DFT results

| formula | symmetry | case | functional | remark | result | expt. |
|---|---|---|---|---|---|---|
| β-Sn3N4 | P63/m | - | DFT-PBEsol | - | volume 17 Å³ per atom | - |
| cubic TiPbO3 | Pm-3m | - | DFT-r2SCAN | - | orientationally averaged effective hole mass (harmonic average) 0.451 mₑ | - |
| PtSnS4 | C2/m | ε_biax = +2% in the (100) plane, all other strains zero | PBE0@PBE | - | calculated minimum direct energy gap 2.573 eV | - |
| gamma-P3N5 | - | under biaxial strain of +1.2% in the (001) plane | PET-OMat-S (machine-learned potential) | - | volume 10 Å³ per atom | unstrained P3N5 (Imm2): volume = 9.25 Å³/atom (diffraction) |
| YCu4Al8 | I4/mmm | +1% biaxial strain in the (100) plane | DFT-PBE | - | volume 16 Å³ per atom | - |
| CsCl-type HgLa | - | - | DFT (LDA) | without LO-TO splitting | ω_max(Γ) 84 cm-1 | - |
| SnGeSe2 | - | two-dimensional (2D) nanosheet, +3.2% in-plane uniaxial strain perpendicular to the shortest lattice vector, other dimensions fixed | DFT-PBE | doubtful | E_vac − E_VBM 4.5 eV | - |
| V2InLiO7 | C2 | - | DFT-r2SCAN | - | magnetic moment per atom 0.0 μB/atom | - |
| Pt2Co3Re3 | Amm2 | - | DFT (LDA) | - | electronic DOS in a window of about ±0.2 eV centered on the Fermi energy 1.016 states/eV per atom; spin polarization around the Fermi energy -11.00 %; maximum local spin moment 1.236 Bohr magnetons | - |
| Ru2TaTi | Fm-3m | under 3 GPa | DFT-PBE | - | volume 15 Å³ per atom | - |
| La2RuAlO6 | Fm-3m | - | SevenNet-l3i5 (machine-learned potential) | - | formation energy per atom -2.6 eV/atom | - |
| ReMoW2Te8 | Pm | under 2 GPa | PBE+D3(BJ) | - | lattice parameter a 6.264 Å; unit-cell edge length b 3.434 Å; c lattice constant 13.22 Å; density 9.797 g/cm^3; average distance from each atom to its closest neighbor 2.710 Å; shortest Re–neighbor distance in the first coordination shell 2.668 Å | - |
| Al7Cu4Ni | Pmmm | - | DFT (LDA) | doubtful: it includes the strain energy of another functional's geometry | formation energy per atom -0.2 eV/atom | - |
| PtMoSe4 | P-3m1 | - | DFT-PBE | doubtful: the average over energy may be far from the value at the Fermi level itself, and can even change the other way | electronic DOS in a window of about ±0.2 eV centered on the Fermi energy 0.248 states/eV per atom | - |
| Ni5PtCo3Fe3 | Pm | uniaxial [001] strain of +1.2% | PET-OMat-S (machine-learned potential) | - | strain energy 0.860 meV atom⁻¹; applied uniaxial stress (σ > 0 for tension) 2.006 GPa | - |
| MnNbB4 | Pmmm | - | DFT-PBE | - | volume 9 Å³ per atom | - |